DFT results

Within MACE-MPA-0 (machine-learned potential), HfFeAl5 (space group P4/mmm) (-2.4% biaxial strain in the (110) plane) is found to have a mean atomic volume of 15.4 Å³/atom. As measured, unstrained LaFeO3 (Pnma) has a volume of 12.10 Å³/atom (50 K, diffraction). lanthanum orthoferrite (space group Imma, no. 74) ((001)-plane biaxial strain: +0.8%) was studied in r2SCAN, where its mean atomic volume equals 12.4 Å³/atom. Experimentally, unstrained Mo (Im-3m) has a volume of 15.58 Å³/atom (diffraction). Mo (space group Im-3m) (-1.5% biaxial strain in the (111) plane) was studied in r2SCAN, where its mean atomic volume equals 15.5 Å³/atom. C2H6Br5SeTa (space group Cmc21) was studied in HSE06+D3(BJ), where its mean atomic volume equals 19.2 Å³/atom. Within optB88-vdW, SiCl3 (space group R-3, no. 148) ((0001)-plane biaxial strain: -2.4%) is found to have a mean atomic volume of 26.3 Å³/atom. Mo5Co3Ni2 (space group Cm) (at 10 GPa) was studied in PBEsol, where its mean atomic volume equals 12.3 Å³/atom. Within PET-OMat-S (machine-learned potential), YRh4Si6 (space group I-42m) is found to have a mean atomic volume of 16.4 Å³/atom. Within PBEsol, NaMgYI6 (space group P312, no. 149) is found to have a mean atomic volume of 37.9 Å³/atom. Within HSE06, infinite-layer SrCuO2 (space group P4/mmm, no. 123) is found to have a mean atomic volume of 13.2 Å³/atom. Within r2SCAN, ordered MgS0.125Se0.875 (space group P3m1, no. 156) ((0001)-plane biaxial strain: -3%) is found to have a mean atomic volume of 24.8 Å³/atom. Within SOGGA, TiTaCr4 (space group F-43m) is found to have a mean atomic volume of 13.1 Å³/atom. Within MACE-MPA-0 (machine-learned potential), HfAuAg (space group I4mm, no. 107) is found to have a mean atomic volume of 18.6 Å³/atom. Within SevenNet-0 (machine-learned potential), YCuO3 (space group Pm-3m, no. 221) is found to have a mean atomic volume of 10.8 Å³/atom. Within SevenNet-l3i5 (machine-learned potential), Cu3Pt2Ni (space group P3m1, no. 156) is found to have a mean atomic volume of 13.2 Å³/atom. Ti2Ni7 (space group Fmmm) was studied in PBEsol, where its mean atomic volume equals 11.5 Å³/atom. Within LDA, carbon diselenide (space group Pa-3, no. 205) (2 GPa) is found to have a mean atomic volume of 23.8 Å³/atom.